Calculations on Hg2Te3O8 (C2/c) with HSE06 yield a computed smallest valence-to-conduction band separation at the same k-point of 3.47 eV and a ρ of 6.33 g/cc. With HSE06, we obtain for BiBeLi (Pnma) a computed smallest valence-to-conduction band separation at the same k-point of 1.00 eV. Calculations on Ni2NaK3Se4 (Pmm2) with HSE06 yield a computed smallest valence-to-conduction band separation at the same k-point of 2.44 eV. With r²SCAN+rVV10, we obtain for Zr(OH)2F2·5H2O (P-1) a computed smallest valence-to-conduction band separation at the same k-point of 5.69 eV. With HSE06, we obtain for AgHg2InTe4 (I-42m) a computed smallest valence-to-conduction band separation at the same k-point of 0.48 eV. Experiment gives Cr2S3 (R-3) a band gap of 0.98 eV (powder, UV-Vis absorption). With HSE06, we obtain for rhombohedral Cr2S3 (R-3) a computed smallest valence-to-conduction band separation at the same k-point of 1.40 eV. Calculations on SrZnPH (P4/nmm) with HSE06 yield a computed smallest valence-to-conduction band separation at the same k-point of 1.61 eV, a ρ of 4.27 g/cc and an energy relative to the most stable decomposition products of 44 meV/atom. Calculations on Tl2BrF (I4/mcm) with HSE06 yield a computed smallest valence-to-conduction band separation at the same k-point of 2.75 eV.